DFT results

We ran r2SCAN meta-GGA on C11W12Zn (P-6m2) and found that its volume is 10.8 Å³ per atom.

When Cd2S4Sn (I-42m) is calculated with HSE06+D3, the volume is 25.2 Å³ per atom.

When F6IrLi3 (R3) is calculated with r2SCAN meta-GGA, the volume is 10.1 Å³ per atom.

We ran r2SCAN+rVV10 on CoIrK2S4 (C2/m) (nonmagnetic calculation) and found that its volume is 19.2 Å³ per atom.

We ran r2SCAN+rVV10 on HLiS (Ama2) and found that its volume is 15.4 Å³ per atom. When it is measured, the volume is 15.90 Å³/atom (diffraction).

When Cu4Ge4La3 (Immm) is calculated with r2SCAN meta-GGA, the volume is 19.8 Å³ per atom.

We ran DFT (PBEsol) on AlNb4Sn2Ti (I4/mcm) and found that its volume is 17.8 Å³ per atom.

When ordered CsI0.5Cl0.5 (R-3m) is calculated with r2SCAN+rVV10, the volume is 40.9 Å³ per atom.

When CdCsLaS3 (Cmcm) is calculated with r2SCAN+rVV10, the volume is 30.5 Å³ per atom.

We ran r2SCAN+rVV10 on CdF8Sr3 (Pm-3m) and found that its volume is 15.1 Å³ per atom.

We ran r2SCAN+rVV10 on zincblende InN and found that its volume is 15.5 Å³ per atom. In the lab, InN (P63mc) shows a volume of 15.39 Å³/atom (diffraction).

When GeVZr (I4/mmm) is calculated with r2SCAN meta-GGA, the volume is 17.1 Å³ per atom.

We ran r2SCAN+rVV10 on S2ScTl (P6_3/mmc) and found that its volume is 22.8 Å³ per atom.

When ThRh2P2 (P4/nmm) is calculated with DFT (PBEsol), the volume is 16.3 Å³ per atom.

We ran r2SCAN+rVV10 on Cl3CsSn (R3c) and found that its volume is 33.6 Å³ per atom. Experimentally, Cl3CsSn (Pm-3m) has a volume of 33.35 Å³/atom (diffraction).

When GePrTi (P4/nmm) is calculated with r2SCAN meta-GGA, the volume is 23.1 Å³ per atom. Experiment gives it a volume of 22.24 Å³/atom (diffraction).

We ran r2SCAN meta-GGA on Ca2GeN4Si (I-4) and found that its volume is 12.5 Å³ per atom.

When MgMoO4·H2O (Fddd) is calculated with r2SCAN meta-GGA, the volume is 16.1 Å³ per atom. Experimentally, MgMoH2O5 (P-1) has a volume of 11.79 Å³/atom (diffraction).

When antifluorite Be2Si is calculated with r2SCAN meta-GGA, the volume is 12.3 Å³ per atom.

When MnNiZn (I4mm) is calculated with r2SCAN meta-GGA, the volume is 12.7 Å³ per atom.

When CaWO4 (I41/a) is calculated with DFT (PBE), the volume is 13.5 Å³ per atom. In experiments on it, the volume is 13.03 Å³/atom (diffraction).

We ran HSE06 hybrid DFT on CF2Y2 (P-3m1) and found that its volume is 14.7 Å³ per atom.

When CsNa2BN2 (I4/mmm) is calculated with r2SCAN meta-GGA, the volume is 16.6 Å³ per atom.

We ran r2SCAN meta-GGA on CuTaTc2S4 (P-1) and found that its volume is 17.1 Å³ per atom.